DFT results

According to HISS, RhPb2 in I4/mcm (fixed RhSn2 cell) has a density of states within about 0.2 eV of the Fermi level of 0.318 states/eV per atom.
According to GGA-PBEsol, Zn4SSe2Te in I-42m has an elastic constant C13 of 51.88 GPa, an elastic constant C33 of 87.31 GPa, an elastic constant C44 of 39.85 GPa, a Poisson's ratio (Hill average) of 0.304, a longitudinal speed of sound in a polycrystal of 4.397 km/s and a transverse speed of sound in a polycrystal of 2.335 km/s.
In experiments on MgMoO4 (C2/m) at ambient pressure, the volume is 13.23 Å³/atom (293 K, diffraction). According to GGA-PBEsol, wolframite-type MgMoO4 in P2/c (at 6 GPa) has a volume of 10.4 Å³/atom.
At the HSE level, HfSi3C4 in R3m shows a lowest optical phonon at the zone centre (negative if imaginary) of 52.25 cm⁻¹.
At the HSE level, AgHg2BSe4 in Pmn21 shows a volume of 24.1 Å³/atom.
At the PBEsol+DMFT level, ZrTi2S3Se3 in P3m1 (fixed ZrSn2S3Se3 cell) shows a largest lasting moment of a d shell in the paramagnet of 0.035 μB and a largest instantaneous moment of a d shell of 1.433 μB.
According to MACE-MPA-0 (machine-learned potential), HgAsP in R3m (remark: doubtful: it relaxed to a cell whose proportions differ from the given one's by over 8%) has a lowest optical phonon at the zone centre (negative if imaginary) of 20.86 cm⁻¹.
According to HSE, TiNH in F-43m has a calculated band gap of 1.28 eV.
At the r²SCAN level, Zr2CoNi in P21/m (at 8 GPa) shows a longest distance from Zr to its first shell of neighbours of 2.755 Å and a change in volume of -4.765 %.
According to MS2, BaGa3In in I4mm has a formation energy of -0.45 eV/atom.
According to OFR2, HfCoZn in Cmcm has a formation energy of -0.39 eV/atom.
At the MS1 level, Pb4O2F2IBr in Cmm2 shows an electron effective mass of 0.34 m_e.
According to HSE, CdTi2C in Cm has a density of states within about 0.4 eV of the Fermi level of 0.456 states/eV per atom.
At the GGA-PBEsol level, BaLa2Co in R3m shows a formation energy of -0.03 eV/atom.
As measured, Si (Ia-3) at ambient pressure has a volume of 18.26 Å³/atom (diffraction). According to SG4, BC8 silicon (under 8 GPa pressure) has a volume of 16.4 Å³/atom.
At the AM05 level, RhCd2 in P4/mmm shows a volume of 20.3 Å³/atom.
According to GGA-PBEsol, TaRhCu4 in F-43m has a resistivity times mean free path, ρλ (mean over directions) of 30.16 10⁻¹⁶ Ω m², a Poisson's ratio (Hill average) of 0.317, a longitudinal speed of sound in a polycrystal of 5.353 km/s, a transverse speed of sound in a polycrystal of 2.773 km/s and an elastic Debye temperature of 399.0 K.
At the M06-SX level, BaTa2F6 in P-31m shows a volume of 15.0 Å³/atom.
At the GGA-PBEsol level, ScLaPt2Al2 in P-3m1 shows an elastic constant C33 of 111.0 GPa, an elastic constant C44 of 8.29 GPa and a Poisson's ratio (Hill average) of 0.399.
According to GGA-PBEsol, Hf3Ru2Ir in P4/mmm has a volume of 16.7 Å³/atom.
At the r2SCAN+SOC level, Pt4Ag3 in I4/mmm shows a calculated band gap of 0.00 eV.
At the LDA level, ZnSnBi2 in I-42d (uniaxial strain ∥ [001]: -1.5%) shows a density of states within about 0.2 eV of the Fermi level of 0.115 states/eV per atom, an energy relative to the unstrained cell of 0.837 meV/atom and a uniaxial stress, positive in tension of -0.543 GPa.
At the PET-MAD-S 1.6 (machine-learned potential) level, Ba2SrV2O8 in R-3m shows a volume of 15.4 Å³/atom.
At the LDA level, NaTaOCl4 in C2 (remark: doubtful) shows a hole mass (harmonic mean over directions) of 1.581 m_e.